DFT results

crystal & symmetry & case & functional & calculated band gap E$_{g}$ [eV] & measured \\
\hline
RuN$_{3}$F$_{2}$ & P-1 & start: r²SCAN & GW (G0W0@r2SCAN) & 4.40 & - \\
Sn$_{8}$Ni$_{6}$Co$_{3}$Ti$_{8}$Li$_{3}$ & R3m & - & HSE06 hybrid DFT & 0.64 & - \\
SiBO$_{3}$F & R3 & - & GW (G0W0@r2SCAN) & 10.45 & - \\
Ta$_{2}$SnO$_{6}$ & Pbcn & - & HSE06 hybrid DFT & 3.81 & - \\
calcite-type gallium orthoborate & R-3c & - & HSE06 hybrid DFT & 6.21 & - \\
HgLi$_{2}$SiSe$_{4}$ & I-4 & - & HSE06 hybrid DFT & 2.97 & - \\
KYMg4Se6 & P-3m1 & - & HSE06 hybrid DFT & 3.04 & - \\
BeGeN$_{2}$ & P-4m2 & - & TASK & 4.32 & BeGeN2 (Pmc21): band gap = 4.9 eV (powder, diffuse reflectance) \\
HfScTe$_{3}$ & Imm2 & - & r2SCAN meta-GGA & 0.00 & - \\
GaNi$_{2}$Si$_{2}$ & P6$_{3}$/mmc & - & r2SCAN meta-GGA & 0.00 & - \\
IrSnTe & P2$_{1}$3 & - & r2SCAN+rVV10 & 0.00 & - \\
TaSbO$_{5}$ & P-1 & - & r2SCAN meta-GGA & 3.31 & - \\
SiP & P42/m & - & r2SCAN meta-GGA & 1.43 & SiP (Cmc21): band gap = 1.71 eV \\
Ca2GeTeO7 & Imma & - & HSE06 hybrid DFT & 3.79 & - \\
beryllium dihydride & P4$_{2}$/mnm & - & r2SCAN meta-GGA & 3.95 & - \\
V$_{2}$Hg$_{3}$O$_{6}$ & P-1 & - & r2SCAN meta-GGA & 1.01 & - \\
technetium mononitride & F-43m & - & HSE06+D3 & 0.23 & - \\
rock-salt lead monoselenide & Fm-3m & - & HSE06 hybrid DFT & 0.72 & band gap = 0.26 eV (rocksalt, direct) \\
K2HgSnTe4 & I-42m & - & HSE06 hybrid DFT & 1.10 & - \\
Be$_{4}$GeTe$_{5}$ & P3m1 & - & HSE06 hybrid DFT & 1.58 & - \\
KLiSn2Te3 & P4/nmm & - & r2SCANh & 0.50 & - \\
Mo$_{2}$CuO$_{7}$ & C2 & - & HSE06 hybrid DFT & 2.64 & - \\
Tc$_{2}$N & P6$_{3}$/mmc & - & r2SCAN meta-GGA & 0.00 & - \\
BiSbSe$_{3}$ & R3m & - & HSE06 hybrid DFT & 0.59 & - \\